Computed values

PET-OMat-S+D3(BJ) (machine-learned potential) predicts that a freestanding sheet of ZrSnS4 (#10) (number of layers: 2) has a cleavage energy of 0.4 J/m2.
DFT (LDA) predicts that Sn substituting for Sb (next to 1 Al and 3 In) in In2Al3Sb2As3 (Cm) (1 in 6) (remark: doubtful: it includes the strain energy of another functional's geometry) has a substitution energy of 0.7 eV.
HSE06@PBE gives the (11-20) surface of Li3AgPCl (R3m) (3.5 Å film) a calculated smallest direct gap of 2.302 eV.
PBE+D4 gives Br substituting for S (next to 3 Sb) in a sheet of Bi2Sb2S3Te3 (1 in 6) (remark: doubtful) a net spin moment of the cell of 0.326 μB and a largest spin moment on one atom of 0.060 μB.
DFT-r2SCAN predicts that the (11-20) facet of NiCu3 (#166) (t_film = 6.2 Å) (remark: doubtful: the cells may be in different spin or electronic states, so their differences needn't come from the stated change) has a work function of 4.4 eV.
DFT (LDA) gives a freestanding sheet of MoSeTe (#62) (number of layers: 3) a cleavage energy of 0.4 J/m2.
DFT (LDA) gives a neutral missing ruthenium atom (next to 8 Al and 2 Co) in Ru2CoCuAl8 (#123) (supercell of 24 atoms) a density of states within about 0.4 eV of the Fermi level of 0.412 states/eV per atom.
DFT-HSE06 predicts that the (11-20) facet of InGaAlAs3 (#156) (t_film = 8.3 Å) has an ionization potential of 5.5 eV.
DFT-PBEsol predicts that the (1 1 0) facet of CrFeCoZn (#216) (t_film = 8.2 Å) (remark: doubtful) has a magnetic moment of 1.0 μB/atom.
r²SCAN+D3(BJ) predicts that a sheet of rhombohedral Bi2Se3 (R-3m) (3 layers) has a calculated band gap of 0.6 eV. In the lab, Bi2Se3 (tetradymite-type, 6 quintuple layers, R-3m) shows an optical gap of 0.5 eV (few layers, film, 6 layers, optical absorption).
DFT-PBEsol predicts that CsRbCd2Br6 (#225) has a shear modulus (Hill average) of 13.11 GPa, a Young's modulus (Hill average) of 34.28 GPa, a highest zone-centre vibration of the computed cell of 184.7 cm⁻¹, a Poisson's ratio (Hill average) of 0.307, a longitudinal speed of sound in a polycrystal of 3.176 km/s and a transverse speed of sound in a polycrystal of 1.674 km/s.
PBE+D4 predicts that a sheet of Sb2SeTe2 (R-3m) (3 layers) (remark: doubtful) has an ionization potential of 3.8 eV.
TPSS predicts that the (11-20) facet of CdHg2S3 (#156) (t_film = 8.3 Å) has an ionization potential of 5.7 eV.
DFT (LDA) gives a neutral missing tungsten atom in NbWSe4 (#187) (vs. pure elements, 24 atoms/cell) (remark: doubtful: it includes the strain energy of another functional's geometry) a formation energy of 4.5 eV.
revPBE gives CoPtGe2 (Pmn21) a calculated band gap of 0.0 eV.
vdW-DF2 predicts that iron replacing molybdenum in MoSe2 (#194) (biaxial ε_∥ = -2% on (0001), doping level 1/8) has a net spin moment of the cell of 2 μB and a largest spin moment on one atom of 1.882 μB.
WC gives a freestanding sheet of Bi3SbSeTe5 (remark: doubtful) an ionization potential of 5.5 eV.
DFT-HSE06 predicts that CuAg3SO (#160) (remark: doubtful: it includes the strain energy of another functional's geometry) has an energy of mixing from Ag4SO and Cu4SO in the P-43m structure of -10.32 meV/atom.
MACE-MPA-0 (machine-learned potential) gives Pb3ZrHfSnO9 (#6) a volume of 15 Å³/atom.
DFT (LDA) gives the (0 0 1) facet of rutile MgF2 (t_film = 7.5 Å) a calculated band gap of 6.0 eV. Experimentally, bulk MgF2 (P42/mnm) has a band gap of 12.4 eV (reflectance).
DFT-PBEsol predicts that Au substituting for Cd (next to 1 S and 3 Se) in Cd4S2SeTe (P3m1) (1 in 16) (remark: doubtful) has a mean distance from the doped site to its 4 nearest neighbours of 2.549 Å.
DFT-PBE predicts that the (010) surface of InSc2BN4 (Cm) (3.4 Å film) (remark: doubtful: the cells may differ in a second way, such as a distortion that only some of them made, so their differences needn't come from the stated change) has an ionization potential of 4.9 eV.
DFT-PBEsol predicts that InGaAlN3 (#156) has a lattice constant a of 3.266 Å and a lattice constant c of 16.08 Å.
DFT-PBE predicts that ScAl3N4 (P-43m) has a volume of 12 Å³/atom.